Bi2S3 (bismuth sulphide) [No. 166], +1% uniaxial strain along [11-20] by PBEsol+D3(BJ) -> energy difference ΔE with respect to the unstrained lattice 0.539 meV per atom, longitudinal stress in uniaxial tension (+) or compression (−) 0.706 GPa
Mo6PbSe4S4 [P-1], +1% biaxial strain in the (001) plane, other dimensions held by WC (remark: doubtful: the average over energy may be far from the value at the Fermi level itself, and can even change the other way) -> density of states within about 0.4 eV of the Fermi energy 0.452 states/eV per atom
AlGaO3 [No. 148], +1.6% biaxial strain in the (0001) plane by PBEsol+D3 -> energy difference ΔE with respect to the unstrained lattice 7.193 meV per atom, average in-plane stress (σ_xx + σ_yy)/2 (tensile > 0) 7.681 GPa
rock-salt chromium(III) nitride [No. 225] by DFT (PBE) (remark: not the ground state; doubtful) -> B_0 214 GPa; vs experiment: bulk modulus = 257 GPa (powder, 300 K, synchrotron X-ray diffraction in a large-volume press)
Au2MnO3 [No. 59] by DFT (r2SCAN) -> calculated E_g sampled on the k-grid (possibly larger than the full-zone gap, set to 0 when less than 0.1 eV) 0.00 eV
MgNb2O6 [P42/mnm] by LAK -> calculated lowest direct band-gap energy E_dir 2.628 eV; vs experiment: MgNb2O6 (Pbcn): optical gap = 4.2 eV (single crystal, 15 K, optical absorption edge)
AuIrNi2 [No. 47], at 4.5 GPa by PW91 -> density of states within about 0.2 eV of the Fermi energy 1.472 states/eV per atom, average v_F 2.052 10⁵ m/s, spin polarization ratio near the Fermi energy 1.21 %, maximum local spin moment 0.247 Bohr magnetons
BIn2N3 [No. 36] by DFT (PBE) -> electron band mass 0.15 m_e
Mo3ReS8 [No. 187] by SCAN -> density of states within about 0.4 eV of the Fermi energy 0.238 states/eV per atom
α-stannous selenide [No. 62] by DFT (LDA) -> calculated E_gap 0.48 eV; vs experiment: band gap = 0.9 eV (orthorhombic GeS type)
ilmenite-type calcium metastannate by DFT (PBEsol) (remark: without LO-TO splitting) -> highest-frequency Γ mode without LO–TO splitting 601 cm-1
InBi [Immm] by DFT (PBE) -> density of states within about 0.2 eV of the Fermi energy 0.440 states/eV per atom, average v_F 11.56 10⁵ m/s